Simulation summary

formula & space group & case & functional & remark & result & experiment \\
\hline
Cu3BiTe4 & I4/mmm & - & GGA-PBEsol & - & enthalpy of formation 0.13 eV atom⁻¹ & - \\
wurtzite CdS & - & +2% strain along [0001], no Poisson relaxation & AM05 & without LO-TO splitting & highest Γ-point phonon frequency 282 1/cm & CdS (F-43m): highest zone-centre phonon 246 cm⁻¹ (film, 4.1 nm, 100 K, in situ resonant Raman) \\
Be$_{2}$Cd$_{2}$HgTe$_{5}$ & R3m & - & r2SCAN meta-GGA & - & reciprocal of the direction-averaged inverse hole effective mass 0.232 mₑ & - \\
Ca3MgPBiI2 & Pm & - & PET-MAD-S 1.6+D3(BJ) (machine-learned potential) & - & G$_{VRH}$ 18.95 GPa; Young's modulus (Voigt–Reuss–Hill average) 47.13 GPa; ν$_{VRH}$ 0.243; polycrystalline longitudinal elastic wave velocity v$_{l}$ 3.621 km/s; transverse elastic wave velocity in the polycrystal 2.109 km/s; Debye temperature Θ$_{D}$ from the average sound velocity 221.5 K & - \\
CuGaCl$_{4}$ & I$\bar{4}$ & (001) plane strained biaxially by +2%, remaining dimensions unchanged & DFT-LDA & - & computed band gap 1.98 eV & - \\
Ga2PN & P-4m2 & - & PET-OMAD-S (machine-learned potential) & - & atomic volume 15.4 Å^3/atom & - \\
MgGeAs$_{2}$ & I$\bar{4}$2d & - & PBEsol+D3(BJ) & - & enthalpy of formation -0.18 eV atom⁻¹ & - \\
FeNiP & P4/nmm & - & GGA-PBEsol & - & density of states within about 0.2 eV of the Fermi energy 1.030 states/eV per atom; DOS spin polarization near E$_{F}$ -67.72 %; elastic stiffness c11 313.1 GPa; elastic stiffness c12 143.3 GPa; elastic stiffness c13 192.1 GPa; elastic stiffness c33 350.5 GPa & - \\
CoInO4 & P21/c & - & GGA-PBEsol & - & magnetic moment 0.33 μB per atom & - \\
Ga$_{7}$P$_{3}$As$_{2}$Sb$_{2}$ & R3m & - & r2SCAN meta-GGA & without LO-TO splitting & highest Γ-point phonon frequency 366 1/cm & - \\
L10 ZnPt & P4/mmm & cell parameters taken from MnPt & MACE-MPA-0 (machine-learned potential) & - & maximum zone-centre phonon frequency ω$_{max}$ of the modelled cell 158.6 1/cm & - \\
La2Cu2In & Immm & - & vdW-DF3-opt1 & - & density of states within about 0.2 eV of the Fermi energy 0.814 states/eV per atom & - \\
TaNb$_{3}$AsN$_{3}$ & Pmm2 & - & GGA-PBEsol & - & lowest optical phonon frequency at Γ (imaginary shown as negative) 60.73 1/cm & - \\
ordered AlP$_{0.4}$As$_{0.2}$Sb$_{0.4}$ & R3m & biaxial ε$_{∥}$ = -3%, (0001) plane & HISS+SOC & - & computed band gap 0.43 eV & - \\
Hf2PdSi2 & Immm & - & r2SCAN meta-GGA & - & atomic volume 16.5 Å^3/atom & - \\
PdCu$_{7}$ & Fm$\bar{3}$m & - & MACE-MPA-0 (machine-learned potential) & - & G$_{VRH}$ 51.59 GPa; Young's modulus (Voigt–Reuss–Hill average) 137.5 GPa; elastic stiffness c11 171.6 GPa; elastic stiffness c12 119.2 GPa; elastic stiffness c44 80.98 GPa; ν$_{VRH}$ 0.332 & - \\
ordered In$_{0.25}$Ga$_{0.5}$Al$_{0.25}$Sb & Amm2 & (100) plane strained biaxially by -3%, remaining dimensions unchanged & B3LYP & - & computed minimum direct band gap 1.254 eV & - \\
CaScGa & P4/nmm & - & vdW-DF3-opt2 & - & atomic volume 25.3 Å^3/atom & - \\
SrZnO2 & R-3m & +2% biaxial strain in the (10-10) plane & r2SCAN meta-GGA & - & atomic volume 19.1 Å^3/atom & unstrained SrZnO2 (Pnma): volume 13.90 Å³/atom (diffraction) \\
NbNi$_{2}$ & I4/mmm & - & GGA-PBEsol & - & compression modulus 221 GPa & - \\
Al$_{2}$SiSe & I$\bar{4}$2d & - & r2SCAN meta-GGA & - & compression modulus 66 GPa & - \\
MgLuY & I4mm & - & GGA-PBEsol & - & ρ × λ parallel to the c axis 25.46 10⁻¹⁶ Ω m² & - \\
CoNiGeSi & Pmc2$_{1}$ & - & SevenNet-0 (machine-learned potential) & - & compression modulus 161 GPa & - \\
Li$_{5}$PSe & P4/mmm & cell parameters taken from Li$_{5}$PS & GGA-PBEsol & - & total (electronic + ionic) dielectric constant 13.2 & - \\
TiCoAl & I4mm & -1.5% strain along [001], no Poisson relaxation & r2SCAN meta-GGA & - & mean NN distance 2.480 Å; d$_{min}$(Ti–first shell) 2.521 Å; d$_{max}$ from Ti to its first coordination shell 2.981 Å & - \\
ScHf2Pt3 & P4/mmm & - & GGA-PBEsol & - & compression modulus 157 GPa & - \\
GaO & F$\bar{4}$3m & - & SevenNet-l3i5 (machine-learned potential) & - & ΔE (vs. Immm phase) 431.2 meV atom⁻¹ & - \\
AsSeO & I4/mmm & - & MACE-MPA-0 (machine-learned potential) & - & lowest optical phonon frequency at Γ (imaginary shown as negative) -212.3 1/cm & - \\
ordered Sn$_{0.1}$Ge$_{0.3}$Si$_{0.6}$ & I$\bar{4}$m2 & -3% strain along [110], no Poisson relaxation & r2SCAN meta-GGA & - & lowest optical phonon frequency at Γ (imaginary shown as negative) 67.82 1/cm & - \\
BaMgGa$_{2}$Al & I$\bar{4}$m2 & - & PET-MAD-S 1.6 (machine-learned potential) & - & elastic stiffness c44 47.36 GPa; ν$_{VRH}$ 0.186; polycrystalline longitudinal elastic wave velocity v$_{l}$ 4.499 km/s; transverse elastic wave velocity in the polycrystal 2.793 km/s; Debye temperature Θ$_{D}$ from the average sound velocity 318.5 K & - \\
AgNaSn$_{2}$I$_{6}$ & R3 & - & SevenNet-0 (machine-learned potential) & - & atomic volume 40.6 Å^3/atom & - \\
Y$_{2}$MgAl & P4/mmm & - & r2SCAN meta-GGA & - & atomic volume 25.4 Å^3/atom & - \\